Cr4HfVC4 [C2/m] / PET-OMat-S (machine-learned potential) (remark: without LO-TO splitting) / highest-frequency Γ mode without LO–TO splitting 710 cm⁻¹
L12 Pt3Zn [No. 221], uniaxial strain ∥ [001]: +2% / AM05 / mean density of states in a window of roughly ±0.2 eV centred on E_F 0.903 states/eV per atom
cubic STO / DFT (r2SCAN) (remark: without LO-TO splitting) / highest-frequency Γ mode without LO–TO splitting 546 cm⁻¹; vs expt.: highest zone-centre phonon = 546.1 cm⁻¹ (cubic perovskite, single crystal, 300 K, FTIR reflectivity)
Co2In9K [No. 191], at a pressure of 0.5 GPa / PET-MAD-S 1.6 (machine-learned potential) / frequency of the lowest Γ-point optical mode (negative values denote imaginary frequencies) 17.57 cm⁻¹